Calculated properties

formula; space group; case; method; volume per atom [Å^3/atom]; experiment
TiNbCo2NiAl; C2/m; -; DFT-r2SCAN; 13; -
Cs2PbCl2At2; I4/mmm; at 6 GPa; DFT-r2SCAN; 36; -
MgZnTe2; P-4m2; -; DFT-PBEsol; 31; -
WNb4; P-1; -; DFT-HSE06; 17; -
GaAl3N4; Pm; -; DFT-PBEsol; 11; -
PtSeSO8; Cm; -; PET-OMat-S+D3(BJ) (machine-learned potential); 14; -
LaCoNiP2; I-4m2; +2% biaxial strain in the (001) plane; DFT-HSE06; 16; -
La2NiZn; Amm2; -; r2SCAN+rVV10; 25; -
Ag2HfP2; P-3m1; -; DFT-PBEsol; 18; -
MgTe; F-43m; -; DFT-r2SCAN; 34; MgTe (P63mc): volume 32.42 Å³/atom (diffraction)
YAlGe; P-62m; -; rSCAN; 20; YAlGe (Cmcm): volume 20.31 Å³/atom (diffraction)
Co4Hf3Ga; Im-3m; -; HSE12; 16; -
Sr2Ca2MgCdAs2Sb2; Cm; -; PET-OMat-S (machine-learned potential); 30; -
hcp Rh; P63/mmc; at 12 GPa; DFT (LDA); 13; Rh (Fm-3m) at ambient pressure: volume 13.75 Å³/atom (diffraction)
Zr2TiNbN4; P3m1; -; DFT-PBEsol; 11; -
Sb2N4Se3S; Cm; -; r2SCAN+D3(BJ); 25; -
ScAgO2; P6_3/mmc; at 4 GPa; DFT-r2SCAN; 13; -
NaHg2AlS4; I-42m; -; DFT-PBEsol; 24; -
HfZrTiS6; Cm; -2.4% uniaxial strain along [010]; rVV10; 22; -
Li2MgCl4; Cmmm; -; DFT-r2SCAN; 20; -
InCuHgSiS4; I-4; -; DFT-HSE06; 23; -
Sr2Mg2SiGe; Pmc2_1; -; DFT-HSE06; 26; -
beta-As2Te3; R-3m; -1.6% biaxial strain in the (0001) plane; DFT (LDA); 26; unstrained As2Te3 (C2/m): volume 28.47 Å³/atom (diffraction)
Sr4HfPbO8; P2/m; -; HISS+SOC; 15; -
InAl3P2SbAs; Amm2; -; r2SCAN0; 24; -
YTiAl4; F-43m; -; HISS; 18; -
La2ZrInO; P4/mmm; -; mBEEF; 24; -
BaSr4N2Se2; C2/m; -; MACE-MPA-0 (machine-learned potential); 28; -
AlAs; -; at 4.5 GPa; SCAN; 22; AlAs (F-43m) at ambient pressure: volume 22.67 Å³/atom (diffraction)
Li2Zn3; P-3m1; -; SOGGA; 15; -
Sc2GaN3; I4/mmm; +1% biaxial strain in the (001) plane; DFT-PBEsol; 11; -
Mg2CdHgTe4; P3m1; -; SevenNet-l3i5+D3(BJ) (machine-learned potential); 34; -